Computed values

crystal; symmetry; system; theory; remark; result; measured
HfTiV₂N₄ (hafnium titanium vanadium nitride); P2/m; -; GFN1-xTB (tight binding); doubtful: it relaxed to a cell whose proportions differ from the given one's by over 8%; compression modulus 207 GPa; -
BiVSe₄ (bismuth vanadium selenide); Cmmm; -; PBEsol; -; volume per atom 25.8 Å³ per atom; -
Zn₆SeTe₅; P3m1; uniaxial strain ∥ [11̄00]: +1%; PBE; -; calculated bandgap 0.74 eV; -
CaZrO2I2; P4mm; -; PBE; doubtful; harmonic mean of the directional hole effective masses 0.694 m0; -
MnCl₂ (manganous chloride); -; isolated sheet; HSE06; -; VBM depth below vacuum 7.89 eV; -
In₃GaSe₃S; P3m1; -; PET-OMAD-S+D3(BJ) (machine-learned potential); -; ΔEf -0.47 eV per atom; -
CdCl₂ (cadmium dichloride); -; isolated sheet; HSE06; -; VBM depth below vacuum 8.90 eV; -
Ba2HgB2O6; R-3m; at 4 GPa; PBE; -; volume per atom 13.8 Å³ per atom; -
Ni-Cu-Al compound NiCuAl; P3m1; -; PBEsol; -; "calculated density 6.904 g/cm3; average distance from each atom to its closest neighbor 2.459 Å; lattice constant a 2.663 Å; lattice parameter c 11.69 Å; average distance from the Al site to its 12 nearest neighbors 2.566 Å"; -
KSn3P3; Pnma; -; PBE; -; maximum distance from K to its first-shell neighbors 3.450 Å; -
Ru-Cu compound RuCu₂; Fm3̄m; -; PBE; doubtful; "density of electronic states g(E) within roughly 0.2 eV on either side of the Fermi level 0.655 states/eV per atom; mean carrier speed at the Fermi energy 2.452 10⁵ m/s; spin polarisation in the vicinity of the Fermi level -40.23 %"; -
SiO₂ (silicon(IV) oxide); C2; +1.5% (001) biaxial strain; HSE06@PBE; -; calculated minimum direct energy gap 7.359 eV; unstrained SiO2 (P42/mnm): optical gap = 8.75 eV (single crystal, 290 K, optical absorption threshold)
Pb₂SSe; P4/mmm; -1.2% (110) biaxial strain; LDA; -; volume per atom 25.7 Å³ per atom; -
HfZr₂Se₆ (hafnium zirconium selenide); P3̄m1; -; PBEsol; -; "calculated density 6.805 g/cm3; average distance from each atom to its closest neighbor 2.762 Å; lattice constant a 4.332 Å; lattice parameter c 12.53 Å; average distance from the Se site to its 4 nearest neighbors 2.823 Å"; -
Ga-Al-Bi compound GaAlBi₂; P3m1; -; PET-OMat-S (machine-learned potential); -; ΔEf 0.08 eV per atom; -
Sn₂GeSiO₈; P2/m; -2% (001) biaxial strain; PBE; -; calculated bandgap 1.82 eV; -
cubic CsO₄Cl; F4̄3m; -; PBEsol+D3(BJ); -; volume per atom 18.8 Å³ per atom; volume = 21.01 Å³/atom (diffraction)
AgGaSeTe; Cm; uniaxial strain ∥ [001]: -0.8%; PBEsol; -; "density of electronic states g(E) within roughly 0.2 eV on either side of the Fermi level 0.419 states/eV per atom; mean carrier speed at the Fermi energy 6.827 10⁵ m/s; energy difference ΔE with respect to the unstrained lattice 0.249 meV/atom; longitudinal stress in uniaxial tension (+) or compression (−) -0.283 GPa"; -
Sc₂Ni₃C₆ (scandium nickel carbide); Cmmm; -; PBE; -; volume per atom 8.7 Å³ per atom; -
hexagonal boron nitride; -; -0.75% (0001) biaxial strain; rev-vdW-DF2; -; volume per atom 8.8 Å³ per atom; unstrained BN (P63/mmc): volume = 9.04 Å³/atom (diffraction)
Na3GaF6; Fm-3m; -; HSEsol; -; calculated minimum direct energy gap 7.791 eV; -
wurtzite gallium monophosphide; P6₃mc; -; LDA; -; volume per atom 19.9 Å³ per atom; GaP (F-43m): volume = 20.24 Å³/atom (diffraction)
BaAl₂HfO₆ (barium aluminum hafnium oxide); P4/mmm; -; MACE-MPA-0 (machine-learned potential); without LO-TO splitting; top zone-centre optical mode 842 1/cm; -
Zr₆FeTe₂ (zirconium iron telluride); P6̄2m; uniaxial strain ∥ [11̄00]: +1.5%; PBEsol; -; volume per atom 20.6 Å³ per atom; -
GeSiO₄; R3̄m; -; rigid-ion Morse (force field); -; volume per atom 18.9 Å³ per atom; -
GeBi₃SbS₇; P3m1; -; rVV10; -; harmonic mean of the directional hole effective masses 0.389 m0; -
SiGe₅N₈; Pm; -; r2SCAN; doubtful: it includes the strain energy of another functional's geometry; ΔEf -0.35 eV per atom; -
β-Ge3N4; P63/m; -1.5% uniaxial strain along [0001]; PBE; -; calculated bandgap 1.62 eV; -
Co₃Al₂GeO₈; Imm2; uniaxial strain ∥ [100]: -0.75%; PBEsol; -; "lattice constant a 5.524 Å; cell parameter along the b axis 5.805 Å; lattice parameter c 8.332 Å; calculated density 5.362 g/cm3; average distance from each atom to its closest neighbor 1.866 Å; smallest first-neighbour distance of germanium 1.821 Å"; -
cubic perovskite yttrium monoaluminate; -; -; LDA (VWN); -; calculated minimum direct energy gap 3.388 eV; -
TaTiN₂ (tantalum titanium nitride); P6̄; at the lattice parameters of TaVN₂; PBE; -; "average distance from each atom to its closest neighbor 2.045 Å; average distance from the Ti site to its 6 nearest neighbors 2.092 Å"; -
WC-type niobium(III) nitride; -; +1% (0001) biaxial strain; PBE; -; lowest q = 0 optical phonon frequency ν_opt (minus sign if imaginary) 492.2 1/cm; -